Simulation summary

Task: estimate the DFT-LDA result for Li2AgBi [#123] (33% unlike-species pairs, P4/mmm ordering).
Answer: cell volume per atom 18.0 A^3/atom
Experimentally, Li2AgBi (F-43m) has a volume of 19.10 Å³/atom (diffraction).

Q: What does DFT (PBEsol) give for Mg3ZnO4 [#65]?
A: The cell volume per atom is 9.4 A^3/atom.

Q: What does PET-OMAD-S (machine-learned potential) give for Ni6Al7In2 [#146] (uniaxial [1-100] strain of -2.4%)?
A: The cell volume per atom is 14.2 A^3/atom.

Task: estimate the PW91 result for CsGeI2Br [#47] (at a pressure of 2 GPa).
Answer: cell volume per atom 36.8 A^3/atom

Task: estimate the MACE-MPA-0 (machine-learned potential) result for Y2ReO5 [P4/n].
Answer: cell volume per atom 13.1 A^3/atom

Q: What does DFT (PBE) give for Nd6Co2Sn [#71]?
A: The cell volume per atom is 27.9 A^3/atom.

Q: What does DFT (PBEsol) give for La8Te [#189]?
A: The cell volume per atom is 33.8 A^3/atom.

Task: estimate the DFT (PBE) result for TiNbSi4 [F222].
Answer: cell volume per atom 14.5 A^3/atom

Q: What does r2SCAN+D3(BJ) give for 2H-SnS2 ((0001) biaxial strain, ε = -2.4%)?
A: The cell volume per atom is 22.2 A^3/atom.

Task: estimate the GFN1-xTB (tight binding) result for face-centered cubic Cu.
Answer: cell volume per atom 14.0 A^3/atom
In the lab, it shows a volume of 11.81 Å³/atom (diffraction).

Q: What does MACE-MPA-0 (machine-learned potential) give for Ba2FeMoSe6 [I4/m] (at 3 GPa)?
A: The cell volume per atom is 24.6 A^3/atom.

Q: What does DFT (PBE) give for InAlSb2 [#115] (uniaxial [100] strain of +1%)?
A: The cell volume per atom is 33.0 A^3/atom.